Simulation summary

Co (Fm-3m) / PBEsol / elastic constant C12 199.2 GPa / elastic constant C44 165.5 GPa / largest spin moment on one atom 1.618 μB / Poisson's ratio (Hill average) 0.296 / longitudinal speed of sound in a polycrystal 6.497 km/s / transverse speed of sound in a polycrystal 3.498 km/s [experimental value: C12 160 GPa (298 K), C44 92 GPa (298 K), Poisson's ratio 0.337 (β (fcc), 298 K); Co (P63/mmc): longitudinal speed of sound 5.73 km/s (298 K), transverse speed of sound 3.1 km/s (293 K); Co (cubic close-packed (fcc), nanocrystalline, Fm-3m): ordered moment 1.8 μB (film, 21.6 nm, for Co, 300 K, SQUID magnetometry)]
bcc iron (Im3̄m) / PBE / elastic constant C12 152.6 GPa / elastic constant C44 98.02 GPa / largest spin moment on one atom 2.160 μB / Poisson's ratio (Hill average) 0.313 / longitudinal speed of sound in a polycrystal 6.147 km/s / transverse speed of sound in a polycrystal 3.207 km/s [experimental value: C12 141 GPa (α, single crystal), C44 116 GPa (bcc, 250 K), ordered moment 2.175 μB (α, for Fe, 300 K, spin moment), Poisson's ratio 0.293 (bcc), longitudinal speed of sound 5.94 km/s (polycrystal), transverse speed of sound 3.2 km/s (isotropic average)]
nickel (Ni), initial structure: Fmmm / PBE / elastic constant C12 156.8 GPa / elastic constant C44 129.5 GPa / largest spin moment on one atom 0.669 μB / energy relative to the fcc structure 0.00 meV/atom / Poisson's ratio (Hill average) 0.292 / longitudinal speed of sound in a polycrystal 6.000 km/s [experimental value: C12 153 GPa (298 K), C44 123.5 GPa (10 MHz pulse-echo), ordered moment 0.6 μB (fcc, for Ni, 0 K, neutron diffraction), Poisson's ratio 0.31 (fcc, 298 K), longitudinal speed of sound 5.6 km/s (approximate)]